EAM (force field) predicts that PtAg5 (space group P-62m) has a lowest optical-branch frequency at the BZ center (negative for an imaginary mode) of 66.50 1/cm.
PET-MAD-S 1.6 (machine-learned potential) predicts that CsTaH6 (space group R-3) (remark: doubtful) has an atomic volume of 26 Å^3/atom.
DFT-r2SCAN predicts that MnAu5 (space group Pmmn) (ferromagnetic (010) planes stacked antiferromagnetically) has a reflectance at 589 nm of 69.08 %, a refractive index n (λ = 589 nm) of 1.558, a k at 589 nm of 3.689, a refractive index n (λ = 193 nm) of 1.355 and a k at 193 nm of 1.435.
DFT-HSE06 gives 9R-BaSiO3 an a-axis length of 5.535 Å, a lattice constant c of 19.93 Å, a calculated density of 6.032 g/cm3, an average nearest-neighbor distance of 2.003 Å, a shortest O–X distance (X in the first shell) of 1.785 Å and a longest O–neighbour distance in the first coordination sphere of 1.854 Å. In experiments on BaSiO3 (P212121), the density is 4.4 g/cm³ (given as specific gravity).
rSCAN gives ReB3 (space group R-3m) an atomic volume of 9 Å^3/atom.
vdW-DF2 predicts that Cs3CrO8 (space group I-42m) has an atomic volume of 19 Å^3/atom.
DFT-HSE06 gives α-WB (space group I41/amd) a B_0 of 373 GPa. Experimentally, WB (I41/amd) has a bulk modulus of 381 GPa (powder, radial X-ray diffraction in a diamond anvil cell to 36 GPa).
WC predicts that BaZn2Bi2 (space group I4/mmm) (+1% axial strain in the [110] direction) has a D(E) averaged from about 0.2 eV below to about 0.2 eV above E_F of 0.269 states/eV per atom.
EV93 predicts that CO2 (space group P42/mnm) (input structure in space group P42/mnm) has a theoretical energy gap of 6.9 eV.
DFT-PBEsol gives BaAgAlF6 (space group P312) (remark: doubtful) a m_h* (harmonic average over directions) of 8.059 m₀.
r²SCAN+D3(BJ)-ATM gives Rb2TeSeS4 (space group P1) (-1.2% axial strain in the [001] direction) a theoretical energy gap of 1.5 eV.
PET-MAD-S 1.6 (machine-learned potential) gives CsRbAgBi (space group P21/m) an atomic volume of 42 Å^3/atom.
DFT-HSE06 predicts that InGa2Al3As6 (space group P3m1) (-1.6% axial strain in the [11-20] direction) has a theoretical minimum direct energy gap of 1.368 eV, a m_h* (harmonic average over directions) of 0.278 m₀, an energy relative to the unstrained structure of 2.657 meV/atom and a uniaxial stress (+ tensile, − compressive) of -2.216 GPa.
rVV10 gives C5H5NO3S (space group P21/c) (at 6 GPa) an electron effective mass m* of 1.66 m₀.
DFT-HSE06 gives GePb8C3 (space group P3m1) (ε_biax = +1% in the (0001) plane, all other strains zero) a D(E) averaged from about 0.4 eV below to about 0.4 eV above E_F of 0.333 states/eV per atom.
MACE-MPA-0 (machine-learned potential) gives Ti3RuCoCu (space group I4/mmm) (I4/mmm atomic arrangement with 100% mixed pairs) an atomic volume of 14 Å^3/atom.
DFT (LDA) gives NiAs-type MgS (space group P63/mmc) (remark: doubtful: it includes the strain energy of another functional's geometry) a ΔE_f of -1.6 eV atom⁻¹. As measured, MgS (Fm-3m) has a formation enthalpy of -346 kJ/mol (298.15 K).
DFT-r2SCAN predicts that Ba2AgB2S6 (space group C2/m) has an average S-site bond length (first coordination sphere) of 1.816 Å.
DFT-r2SCAN predicts that NiW (space group Pm-3m) (fixed NiMn cell) has a theoretical energy gap of 0.0 eV.
LAK gives InB3NP3 (space group Pm) (under 6 GPa pressure) a D(E) averaged from about 0.2 eV below to about 0.2 eV above E_F of 0.171 states/eV per atom.
PET-OMat-S (machine-learned potential) gives Na4GaI5 (space group C2/m) a ΔE_f of -1.2 eV atom⁻¹.
AM05 gives SrRuFeO6 (space group P-31c) (-4.5% (0001) biaxial strain) a net magnetic moment μ of 0.4 μ_B/atom.
DFT-PBEsol predicts that HMnOI (space group Pmc21) has a net magnetic moment μ of 0.0 μ_B/atom.
TM predicts that Ba2Al2O5 (space group P4/mmm) has an atomic volume of 13 Å^3/atom.